orthorhombic Eu3In2P4 (space group Pnnm) by DFT (PBEsol) → unit cell dimension a 6.391 Å, length of lattice vector b 15.725 Å, cell length c 4.245 Å; vs observed: a = 6.699, b = 16.097, c = 4.271 Å (90 K, diffraction, on the paper's own axes)
tetragonal Tl2TeBr6 (space group P4/mnc) by revTPSS → unit cell dimension a 7.410 Å, cell length c 11.112 Å; vs observed: a = 7.468, c = 10.682 Å (diffraction)
tetragonal SnF4 (tin tetrafluoride) (space group I4/mmm) by rev-vdW-DF2 → unit cell dimension a 4.122 Å, cell length c 7.963 Å; vs observed: a = 4.044 Å (powder, Guinier-de Wolff X-ray diffraction)
orthorhombic NaIn(TeO3)2 (space group Pbca) by DFT (PBE) → unit cell dimension a 8.403 Å, length of lattice vector b 13.874 Å, cell length c 10.816 Å; vs observed: a = 8.265, b = 13.568, c = 10.673 Å (298 K, diffraction, on the paper's own axes)